According to HSE06@PBE, a 2D sheet of monoclinic indium(II) selenide (C2/m) (2 layers) has an EA of 3.74 eV. Measurements on InSe (layered, R3m) find an electron affinity of 4.45 eV (few layers). At the PBE+D3(BJ) level, a 2D sheet of ordered In₀.₅Ga₀.₅Se₀.₅Te₀.₅ (remark: doubtful) shows an EA of 4.35 eV. According to DFT-r2SCAN, orthorhombic In₂BAs₃(100) surface (Imm2) (9.8 Å film) has an EA of 4.05 eV. According to r2SCAN+rVV10, a sheet of Sn2SO (remark: doubtful) has an EA of 3.59 eV. According to RPBE, tetragonal SrCo₂As₂(101) surface (I4/mmm) (3.8 Å film) has an EA of 4.18 eV. According to DFT-PBE, the (0001) surface of beta-Ge3N4 (P63/m) (6.2 Å film) has an EA of 5.06 eV. According to rSCAN, the (100) surface of GaB2N3 (Imm2) (4.1 Å film) has an EA of 4.51 eV. According to DFT-PBEsol, tetragonal lithium cobalt(II) phosphate(100) surface (I4̄) (4.8 Å film) has an EA of 4.96 eV. At the DFT-HSE06 level, a (001) film of TiO2 (about 14 Å thick) shows an EA of 3.48 eV. According to RPBE, matlockite-type BaFI(100) surface (13.8 Å film) has an EA of 1.45 eV. At the DFT-PBEsol level, a 2D sheet of Ga₃Te₂Se shows an EA of 3.59 eV. According to RPBE, orthorhombic ordered Ge₀.₅Si₀.₅O₂(110) surface (C222₁) (15.2 Å film) has an EA of 3.61 eV. At the DFT-r2SCAN level, fluorite-type strontium dichloride(110) surface (17.1 Å film) shows an EA of 1.12 eV. According to DFT-PBEsol, the (110) surface of CdPdO2 (Pmna) (7.0 Å film) has an EA of 4.85 eV. According to DFT (LDA), monoclinic CuGaSSe(010) surface (Cc) (11.5 Å film) has an EA of 4.34 eV. At the optB86b-vdW level, a 2D sheet of monoclinic tungsten sulfide selenide (C2/m) (3 layers) shows an EA of 4.05 eV. According to DFT-r2SCAN, a sheet of SiAs has an EA of 3.69 eV. According to TPSS, the (100) surface of Cd2ZnSe3 (I-4m2) (8.5 Å film) has an EA of 4.13 eV. At the DFT (LDA) level, the (11-20) surface of InAlPSb (R3m) (4.2 Å film) shows an EA of 3.90 eV. At the DFT-PBEsol level, a slab model of the (110) surface of zinc monoselenide (about 10 Å thick) shows an EA of 3.86 eV. At the DFT-PBE level, rhombohedral sodium yttrium tetrafluoride(112̄0) surface (R3̄m) (7.9 Å film) shows an EA of 1.53 eV. At the HSE06@PBE level, orthorhombic ordered In₀.₈Ga₀.₂P(100) surface (Imm2) (6.1 Å film) shows an EA of 4.49 eV. At the PBE+rVV10L level, the (11-20) surface of Ge4Si3C (P3m1) (9.5 Å film) shows an EA of 4.49 eV. According to HSE06@PBE, orthorhombic ordered AlP₀.₂As₀.₈(100) surface (Imm2) (4.0 Å film) has an EA of 3.43 eV. At the DFT-HSE06 level, a (110) slab of sphalerite (zinc(II) sulfide) (3.8 Å film) shows an EA of 2.77 eV. When the (110) surface of ZnS (F-43m) is measured, the electron affinity is 3.8 eV ((110) face, photoemission ionisation energy minus band gap). According to PBE+D3(BJ), rocksalt lithium chloride(110) surface (Fm3̄m) (9.0 Å film) has an EA of 1.63 eV. According to DFT-PBE, scheelite calcium wolframate(001) surface (5.8 Å film) has an EA of 3.26 eV. At the HSE06@PBE level, trigonal ordered In₀.₅Ga₀.₅N(112̄0) surface (P3m1) (10.1 Å film) shows an EA of 4.43 eV. According to DFT-r2SCAN, orthorhombic In₅N₄As(100) surface (Imm2) (3.7 Å film) has an EA of 3.99 eV. At the DFT-r2SCAN level, the (001) surface of galena (PbS) (Fm-3m) (18.0 Å film) shows an EA of 3.20 eV. In experiments on PbS (Fm-3m), the electron affinity is 4.6 eV (300 K). At the SCAN level, orthorhombic indium monoiodide(010) surface (Cmcm) (12.4 Å film) shows an EA of 3.03 eV. At the DFT (LDA) level, thallium indium sulfide-II(112̄0) surface (7.7 Å film) shows an EA of 4.83 eV.